| formula | symmetry | experiment | method | atomic volume [Å³ per atom] |
|---|---|---|---|---|
| IrPTe | No. 198 | - | r2SCAN+D4 | 18.4 |
| antiperovskite Ca3GeN | - | volume = 21.53 Å³/atom (diffraction) | PBE | 22.4 |
| Ti4Nb5Cu | No. 166 | - | r²SCAN | 16.9 |
| Mn5FeIr4 | No. 109 | - | r²SCAN | 13.5 |
| ThP7 | No. 19 | - | r²SCAN | 19.0 |
| LuScB8 | No. 26 | - | r²SCAN | 9.6 |
| orthorhombic BiF3 | - | BiF3 (Fm-3m): volume = 12.09 Å³/atom (295 K, diffraction) | r²SCAN | 13.3 |
| Ba2ZnF6 | No. 64 | - | HSE06 | 15.4 |
| ScHf2B2O | No. 65 | - | PBE | 12.6 |
| FeIr | Pm-3m | - | PBE | 13.5 |
| POF2 | No. 4 | - | r2SCAN+D4 | 14.7 |
| Na3Ba2Os2O12 | No. 25 | - | r²SCAN | 14.9 |
| NaLa2MnS5 | I4/mcm | - | r²SCAN | 24.1 |
| NaVWO6 | No. 8 | - | r2SCAN+rVV10 | 12.6 |
| Cs2MnF6 | No. 225 | - | r2SCAN+U | 19.9 |
| Ta3NbO6 | R-3 | - | r²SCAN | 13.6 |